Computed values

The (110) face of NbTaC2 (space group P4/mmm) (4.4 Å slab) was studied in r2SCAN+rVV10, where its electron work function equals 3.35 eV.

Within MS2, a (0001) film of Zn (about 7 Å thick, with Al for the outermost Zn) is found to have an electron work function of 3.60 eV.

Within PW91, a (111) surface slab of cobalt disilicide (CoSi2) (roughly 12 Å in thickness, outermost Si sites occupied by V) is found to have an electron work function of 3.44 eV.

An ultrathin sheet of CrCoS2Br2 (space group Pmm2) (1-layer) was studied in LDA (remark: doubtful), where its electron work function equals 5.95 eV.

Within r²SCAN, a (100) surface slab of hafnium monosilicide (HfSi) (~14 Å thick) is found to have an electron work function of 2.64 eV.

The (001) face of Al4Co3 (space group C2/m) (13.5 Å slab) was studied in GGA-PBEsol, where its electron work function equals 4.33 eV.

Within PBE+D3(BJ), the (001) surface of Cu2Sb (space group P4/nmm) (18.5 Å film) is found to have an electron work function of 4.43 eV.

Within GGA-PBEsol, a (0001) surface slab of Fe3Re (~10 Å thick ({0001} of the parent hexagonal lattice), outermost Fe replaced by Ru) (remark: doubtful) is found to have an electron work function of 5.31 eV.

Within r²SCAN, the (10-10) face of AuPt (space group R-3m) (5.7 Å slab) is found to have an electron work function of 5.50 eV.

Within GGA-PBEsol, the (100) face of marcasite-type ruthenium diantimonide (15.0 Å slab) is found to have an electron work function of 4.62 eV.

Within GGA-PBE, the (010) surface of ZrTiN2 (space group Pmmn) (8.9 Å film) is found to have an electron work function of 2.43 eV.

Within r²SCAN, the (010) surface of LaAu (space group Cmcm) (17.0 Å film) is found to have an electron work function of 2.71 eV.

Within PBE+D3(BJ), an ultrathin sheet of black arsenic (2 monolayers) is found to have an electron work function of 4.10 eV. When As (R-3m) is measured, the work function is 3.75 eV (polycrystal, not well substantiated, photoelectric).

Within r²SCAN, the (100) face of FeMgF4 (space group Cmmm) (10.0 Å slab) is found to have an electron work function of 5.06 eV.

Within r²SCAN, the (110) face of PtSc2Li (space group Fm-3m) (4.6 Å slab) is found to have an electron work function of 3.45 eV.

Within optB88-vdW, a (110) surface slab of PdNi (t_film ≈ 8 Å, surface ∥ parent {100}_cubic, outermost Ni → Au) is found to have an electron work function of 5.53 eV.

The (010) face of NbTaAsP (space group Pc) (4.8 Å slab) was studied in r²SCAN, where its electron work function equals 4.61 eV.

The (11-20) face of MoWN2 (space group P-6m2) (7.1 Å slab) was studied in GGA-PBEsol, where its electron work function equals 4.52 eV.

The (0001) face of tellurium (Te) (space group P3121) (8.0 Å slab) was studied in SCAN, where its electron work function equals 4.71 eV. When Te (P3121) is measured, the work function is 4.95 eV.

Within GGA-PBEsol, the (010) face of MoW3Ta2 (space group Cmm2) (6.8 Å slab) is found to have an electron work function of 4.91 eV.

Within PBE+D3(BJ), the (11-20) face of PbSiGe2 (space group R3m) (6.2 Å slab) is found to have an electron work function of 4.56 eV.

Within BLYP, a (001) film of FeCoNi (about 12 Å thick (on the ordered crystal's own axes), with Pd for the outermost Fe) is found to have an electron work function of 4.67 eV.

The (100) face of PdSeS (space group Pca21) (5.7 Å slab) was studied in GGA-PBEsol, where its electron work function equals 4.94 eV.

A (100) film of BaZn2Sn2 (about 7 Å thick, with Na for the outermost Ba) was studied in GGA-PBEsol, where its electron work function equals 4.24 eV.